{"formula": "trigonal SnSi₅", "sg": "P3m1, no. 156", "case": "under +3.6% shear between [0001] and [11-20]", "xc": "DFT (r2SCAN)", "lowest optical phonon at the zone centre (negative if imaginary) [cm⁻¹]": 71.28}
{"formula": "orthorhombic ordered MoSe₁.₅Te₀.₅", "sg": "Imm2, no. 44", "case": "+3% biaxial strain parallel to (010), zero out-of-plane strain", "xc": "r²SCAN+D3(BJ)", "electron effective mass [electron masses]": 0.62}
{"formula": "Ni6GeSi", "sg": "P4/mmm", "case": "-3% biaxial strain in the (001) plane, other dimensions held", "xc": "DFT-PBE", "remark": "doubtful", "density of states within about 0.2 eV of the Fermi level [states/eV per atom]": 0.453}
{"formula": "orthorhombic Mn₂Co₂N", "sg": "Cmmm, no. 65", "case": "under +3% shear between [010] and [100]", "xc": "DFT-PBEsol", "largest spin moment on one atom [μB]": 2.067}
{"formula": "orthorhombic ordered Ge₀.₅Si₀.₅O₂", "sg": "Cmmm, no. 65", "case": "(100) plane strained biaxially by +1%", "xc": "DFT-PBE", "volume [Å³ per atom]": 9}
{"formula": "NaAlSi", "sg": "P4/nmm", "case": "+1.5% biaxial strain in the (001) plane", "xc": "DFT-PBEsol", "volume [Å³ per atom]": 21, "expt.": "unstrained NaAlSi (P4/nmm): volume = 21.03 Å³/atom (diffraction)"}
{"formula": "tetragonal Tl₂LiBiCl₆", "sg": "P4/mmm, no. 123", "case": "keeping the Cs₂LiBiCl₆ lattice", "xc": "revPBE", "calculated band gap [eV]": 1.7}
{"formula": "InSb-I", "case": "-1% axial strain in the [111] direction", "xc": "DFT-PBE", "calculated band gap [eV]": 0.0, "expt.": "unstrained InSb (sphalerite, F-43m): band gap = 0.18 eV (at Γ)"}
{"formula": "trigonal Sb₃GaAs₄", "sg": "P3m1, no. 156", "case": "at 3 GPa", "xc": "DFT-PBE", "calculated band gap [eV]": 0.0}
{"formula": "orthorhombic HfCrC", "sg": "Pnma, no. 62", "xc": "MACE-MPA-0 (machine-learned potential)", "volume [Å³ per atom]": 13}
{"formula": "WReS4", "case": "sheet", "xc": "DFT (LDA)", "work function [eV]": 4.6}
{"formula": "monoclinic ordered NiGe₀.₂₅Si₀.₇₅", "sg": "Pm, no. 6", "case": "+0.75% axial strain in the [001] direction", "xc": "MACE-MPA-0 (machine-learned potential)", "energy relative to the unstrained cell [meV/atom]": 0.266, "uniaxial stress, positive in tension [GPa]": 0.925}
{"formula": "monoclinic NiCu", "sg": "C2/m, no. 12", "case": "+2.4% axial strain in the [010] direction", "xc": "DFT (LDA)", "longest distance from Ni to its first shell of neighbours [Å]": 2.513, "mean transverse strain [%]": -0.808}
{"formula": "cubic ZrSiO₄", "sg": "F-43m, no. 216", "xc": "DFT-PBEsol", "volume [Å³ per atom]": 23, "expt.": "ZrSiO4 (I41/amd): volume = 10.93 Å³/atom (diffraction)"}
{"formula": "LiBiV2O7", "sg": "C2", "case": "+1.6% uniaxial strain along [001]", "xc": "DFT-PBEsol", "hole mass (harmonic mean over directions) [m_e]": 1.344, "energy relative to the unstrained cell [meV/atom]": 0.744, "uniaxial stress, positive in tension [GPa]": 1.214}
{"formula": "orthorhombic Ta₂WMoP₄", "sg": "Pmm2, no. 25", "xc": "DFT-PBEsol", "formation energy [eV per atom]": -0.8}